DFT results

Calculations on TiRhAgAl [No. 119] with HSE06 hybrid DFT yield a volume of 15 Å³ per atom.
With DFT-LDA, we obtain for Sb3Te4 [R-3m] a volume of 31 Å³ per atom.
When NiCl2 (R-3m) is measured, the volume is 20.31 Å³/atom (diffraction). Calculations on nickel chloride [No. 14] with rVV10 (remark: doubtful: it relaxed to a cell whose proportions differ from the given one's by over 8%) yield a volume of 21 Å³ per atom.
With r2SCAN meta-GGA, we obtain for TaIr8 [No. 139] a volume of 15 Å³ per atom.
Calculations on Gd2C [R-3m] (-2% uniaxial strain along [0001]) with GGA-PBEsol yield a volume of 22 Å³ per atom.
Calculations on SnNi3S4 [No. 215] with LAK yield a volume of 19 Å³ per atom.
With r2SCAN meta-GGA, we obtain for BaSeP2O8 [No. 12] (-1.5% isotropic strain within the (001) plane) a volume of 14 Å³ per atom.
Calculations on Hf4NbC4 [No. 87] (-2% isotropic strain within the (001) plane) with PET-MAD-S 1.6 (machine-learned potential) yield a volume of 13 Å³ per atom.
With SG4, we obtain for Mg6BiSbN [No. 216] a volume of 20 Å³ per atom.
Calculations on GeSiC [No. 46] (at 4.5 gigapascals) with r2SCAN meta-GGA yield a volume of 13 Å³ per atom.
Calculations on In4PSb3 [No. 160] (-0.75% uniaxial strain parallel to [0001]) with r2SCAN meta-GGA yield a volume of 33 Å³ per atom.
With GGA-PBEsol, we obtain for SrGa2 [P6/mmm] (+4.5% uniaxial strain along [1-100]) a volume of 26 Å³ per atom.